crystal	space group	case	method	theoretical E_g^dir [eV]	observed
rhombohedral LiNbCl6 (lithium hexachloroniobate)	R-3	-	PBE0@PBE	4.483	-
spinel magnesium gallate	Fd-3m	-3% equibiaxial strain in (001)	HSE06@PBE	5.061	-
orthorhombic perovskite strontium zirconium oxide	Pnma	+2.25% equibiaxial strain in (001), other strain components zero	GGA-PBE	3.627	-
tetragonal PbZnTiO4	I4mm	-	LDA+U	0.372	-
trigonal HfSSe	P3m1	-	GW (G₀W₀@PBE)	2.388	-
cubic LiF (lithium fluoride)	Fm-3m	under 10 GPa pressure	PBE0@PBE	13.56	LiF (NaCl structure, Fm-3m) at ambient pressure: band gap 13.6 eV
tetragonal Sr2HfSnO6	P4/mmm	under 1.5 GPa pressure	TPSS	3.100	-
baddeleyite-type NbNO	-	ε_[001] = +3%, uniaxial	HSE06@PBE	3.053	NbNO (P21/c): band gap 2.1 eV (film)
tetragonal Mg2SnCdO4	I4mm	-	GGA-PBEsol	1.868	-
hexagonal YBaPI2	P-6m2	under 6 GPa pressure	HSE06	1.311	-
tetragonal Na3VO4 (trisodium vanadate)	I-42m	-	GGA-PBE	4.135	-
rhombohedral Ga3AlP4	R3m	under 3 GPa pressure	PBE+D3(BJ)	1.753	-